PBEsol gives LuSbO$_4$ in C2/m a calculated minimum direct band gap of 2.856 eV. HSE06+D3(BJ) gives Hg$_2$Ga$_2$Se$_3$Te in R3m a calculated minimum direct band gap of 0.655 eV. PBEsol predicts that KIF2 in P63/mmc (+1.5% biaxial strain in the (10-10) plane) has a calculated minimum direct band gap of 1.524 eV. PBE0 predicts that Al2CO in R-3m (+2.25% biaxial strain in the (10-10) plane) has a calculated minimum direct band gap of 2.156 eV. HSE06 predicts that ZrSnO$_4$ in Cmmm (pressurized to 8 GPa) has a calculated minimum direct band gap of 4.204 eV. HSE06 predicts that Na$_3$Ba$_3$AsSb$_2$ in P$\bar{6}$2m has a calculated minimum direct band gap of 1.238 eV. r2SCAN0 predicts that Si4C3Ge in I-42m (at 5 GPa) has a calculated minimum direct band gap of 1.573 eV. sX-LDA gives Na2H2ClF3 in Pm (+3% biaxial strain in the (001) plane) a calculated minimum direct band gap of 5.567 eV. DD-RSH-CAM predicts that Be$_2$PN$_3$ in Cmc2$_1$ (pressurized to 10 GPa) has a calculated minimum direct band gap of 7.565 eV. HSE06 gives Rb$_2$LiAlF$_6$ in P$\bar{3}$m1 ((11$\bar{2}$0) plane strained biaxially by -3%, remaining dimensions unchanged) a calculated minimum direct band gap of 9.531 eV, a strain energy per atom of 6.634 meV per atom and an average of the two in-plane principal stresses (tension taken as positive) of -2.545 GPa. HSE06 predicts that GaAl$_2$BP$_4$ in P3m1 (+0.5% (0001) biaxial strain) has a calculated minimum direct band gap of 1.526 eV. evGW@r2SCAN predicts that KTaAs$_2$ in I$\bar{4}$2d ((001) plane strained biaxially by +1.6%, remaining dimensions unchanged) has a calculated minimum direct band gap of 1.268 eV. LDA gives KAgC$_2$ in P4/mmm a calculated minimum direct band gap of 2.364 eV. HSE03 gives Al6P5As in P3m1 (at 0.5 GPa) a calculated minimum direct band gap of 2.822 eV. PBEsol gives BaK2SnS2Se2 in C2 a calculated minimum direct band gap of 1.994 eV. HSE06 predicts that tetragonal SrTiO3 in I4/mcm (-1% uniaxial strain along [100]) has a calculated minimum direct band gap of 3.381 eV. When unstrained SrTiO3 (perovskite, I4/mcm) is measured, the band gap is 3.26 eV (single crystal, 3 K, optical absorption). HISS gives Ba$_2$Sn$_3$O$_8$ in C2/m a calculated minimum direct band gap of 5.452 eV, a hole effective mass m$_h$* harmonically averaged over directions of 1.841 m₀, a Hill shear modulus of 42.59 GPa, a Young's modulus (Voigt–Reuss–Hill average) of 113.9 GPa, a Hill-averaged Poisson ratio of 0.337 and a longitudinal wave speed c$_L$ in a polycrystal of 5.327 km s⁻¹. RS-DDH gives CsLiMgTe$_2$ in I$\bar{4}$m2 a calculated minimum direct band gap of 3.720 eV. MN15 predicts that Ga$_2$Al$_2$As$_3$Sb in Cmm2 (ε_[010] = +1%, uniaxial) has a calculated minimum direct band gap of 2.294 eV, a strain energy per atom of 0.686 meV per atom and a uniaxial stress (tension positive) of 1.018 GPa. HSE06@PBE gives ordered Mg$_{0.5}$Zn$_{0.5}$O in P$\bar{6}$m2 a calculated minimum direct band gap of 3.845 eV. Measurements on Mg0.5Zn0.5O (alloy, P63mc) find a band gap of 4.5 eV (film). DD-r2SCANH gives CdSnTeO$_6$ in P312 a calculated minimum direct band gap of 4.923 eV. HSE06+D3(BJ) predicts that AlGa$_3$Se$_4$F$_4$ in P3m1 has a calculated minimum direct band gap of 3.838 eV, a Hill shear modulus of 19.06 GPa, a Young's modulus (Voigt–Reuss–Hill average) of 48.09 GPa, a C11 of 91.36 GPa, a C12 of 28.97 GPa and a C13 of 15.49 GPa. revPBE0 gives Lu$_2$Zr$_2$Se$_7$ in Fd$\bar{3}$m a calculated minimum direct band gap of 1.530 eV. LDA gives ZnIn$_2$HfO$_6$ in R3 (constrained to the ZnIn$_2$GeO$_6$ lattice) a calculated minimum direct band gap of 2.713 eV.